Calculated properties

- CdI2-type hafnium(IV) selenide, atomically thin sheet, 4-layer: PBE+D3(BJ) mean distance to the nearest neighbour 2.671 Å, height between the outermost atoms 21.44 Å, mean spacing of the layers 6.086 Å
- Sr2TiSnO6 in I4/m, (100) surface, 8.4 Å film: PBEsol mean distance to the nearest neighbour 2.036 Å, distance between the film's outermost nuclei 7.784 Å, shortest distance between two atoms 1.753 Å
- rhombohedral Ti2Hf3CN4 in R3m, Pb_Ti (site 1 of 2), Pb doping level: 16.7%: PBEsol density of states within about 0.4 eV of the Fermi level 0.309 states/eV per atom
- monoclinic Cd2Be in C2/c: r2SCAN density of states within about 0.4 eV of the Fermi level 0.242 states/eV per atom
- Ti2SiGe, (100) film, about 7 Å thick (on the ordered crystal's own axes), with V for the outermost Ti: LDA net magnetic moment 0.21 μB/atom
- tetragonal HgNa2O2(100) in I4/mmm, 5.2 Å thick film: MACE-MPA-0 (machine-learned potential) surface energy 0.59 J/m2
- Al3GaAs4 in Pm-3m: r2SCAN bulk modulus 87 GPa
- monoclinic Hg2Cd3STe4 in Cm: LDA volume 31.6 Å³/atom
- cubic Zn4Li4AsP3 in P-43m: PET-OMat-S (machine-learned potential) shear modulus (Hill average) 54.37 GPa, Young's modulus (Hill average) 123.7 GPa, highest zone-centre vibration of the computed cell 394.5 cm⁻¹, energy of mixing from LiZnP and LiZnAs in the F-43m structure 3.987 meV/atom, Poisson's ratio (Hill average) 0.137, longitudinal speed of sound in a polycrystal 5.769 km/s
- orthorhombic silver indium disulfide: r2SCAN lattice constant a 7.048 Å, lattice constant b 8.298 Å, lattice constant c 6.744 Å, density 4.830 g/cm³, mean distance to the nearest neighbour 2.494 Å, shortest distance between two atoms 2.472 Å; vs measured: a = 6.997, b = 8.273, c = 6.694 Å (diffraction, on the paper's own axes); AgInS2 (chalcopyrite, I-42d): density = 5 g/cm³ (X-ray)
- monoclinic Zr2SSe3 in Cm, neutral V_Zr (next to 2 S and 4 Se), 36-atom supercell: r2SCAN+D3(BJ) (remark: doubtful: the cell, or its vacuum, may be too small for this result) calculated widest gap near the Fermi level 0.986 eV, calculated gap between filled and empty levels 0.000 eV
- monoclinic ZnCdMg2O4 in Cm, neutral Cd_Zn (site 2 of 2), 32-atom cell, chemical potentials of the pure elements: r2SCAN formation energy 0.82 eV
- rhombohedral MgSnN2 (magnesium tin nitride) in R3m, C_N (next to 3 Mg and 1 Sn), 1 out of 14: r2SCAN net spin moment of the cell 1.074 μB, largest spin moment on one atom 0.412 μB
- zinc-blende GaP in F-43m, (110) surface, 7.8 Å film: HSE06@PBE ionization energy 5.82 eV; vs measured: ionisation energy = 6.01 eV ((110) face)
- monoclinic Ti5WC6(100) in C2/m, 12.8 Å thick film: PBE work function 4.01 eV
- monoclinic InAlPSb in Cm: PET-MAD-S 1.6 (machine-learned potential) shear modulus (Hill average) 28.79 GPa, Young's modulus (Hill average) 74.00 GPa, highest zone-centre vibration of the computed cell 405.9 cm⁻¹, energy of mixing from In2PSb and Al2PSb in the Cm structure 18.98 meV/atom, Poisson's ratio (Hill average) 0.285, Vickers hardness (empirical estimate) 4.348 GPa